Simulation summary

When orthorhombic Hf5Ta3Si8 (Pmm2) is calculated with DFT-PBE, the volume per atom is 17.2 A^3/atom.
We ran MACE-MPA-0 (machine-learned potential) on trigonal magnesium orthogermanate (P-3m1) (+1% (0001) biaxial strain) and found that its volume per atom is 11.6 A^3/atom. Experimentally, unstrained Mg2GeO4 (Fd-3m) has a volume of 10.01 Å³/atom (diffraction).
When hexagonal WZrC2 (P-6m2) (+2% (0001) biaxial strain) is calculated with DFT (r2SCAN) (remark: without LO-TO splitting), the top zone-centre optical mode is 667 1/cm.
When tetragonal Ga2CdPdNa (P4/nmm) is calculated with rev-vdW-DF2 (remark: doubtful: it includes the strain energy of another functional's geometry), the heat of formation is -0.24 eV/atom.
We ran PET-OMat-S (machine-learned potential) on tetragonal cobalt (I4/mmm) (remark: doubtful: the cell is unstable against strain in DFT) and found that its elastic stiffness coefficient c11 is 159.1 GPa, its elastic stiffness coefficient c12 is 218.2 GPa, its elastic stiffness coefficient c13 is 147.8 GPa, its elastic stiffness coefficient c33 is 268.8 GPa and its elastic stiffness coefficient c44 is 125.8 GPa.
We ran optB88-vdW on trigonal Sn4C3Ge (P3m1) and found that its heat of formation is 0.78 eV/atom.
When tetragonal LaNaGe2O6 (I-42m) (in the unit cell of NaLaSn2O6) is calculated with HSE06@PBE, the computed band gap Eg is 0.86 eV.
We ran r2SCAN+D3(BJ) on In8Te3Se3S2 (Pm) (+2% biaxial strain in the (001) plane, other dimensions held) and found that its elastic strain energy is 6.315 meV atom⁻¹ and its ⟨σ∥⟩ (tension positive) is 1.596 GPa.
We ran PET-OMat-S+D3(BJ) (machine-learned potential) on delafossite copper indium oxide (R-3m) and found that its volume per atom is 13.9 A^3/atom. In experiments on it, the volume is 13.60 Å³/atom (diffraction).
We ran hybrid DFT (HSE06) on hexagonal tungsten disilicide (P6222) (-4.5% biaxial strain in (0001), no Poisson relaxation) and found that its computed band gap Eg is 0.66 eV. In the lab, WSi2 (hexagonal, P6222) shows a band gap of 0.4 eV (film, thermal gap from intrinsic region above 800 K, metastable phase, sheet resistivity vs temperature).
We ran DFT-PBEsol on hexagonal ordered Si0.5Ge0.5 (P63/mmc) and found that its crystal density is 4.758 g/cm^3, its mean nearest-neighbor separation is 2.601 Å, its length of lattice vector a is 3.722 Å, its cell parameter along the c axis is 5.860 Å and its minimum distance from Si to any other atom is 2.601 Å.
When monoclinic Mn2P3O10 (P21/m) is calculated with PBE+U, the volume per atom is 12.4 A^3/atom.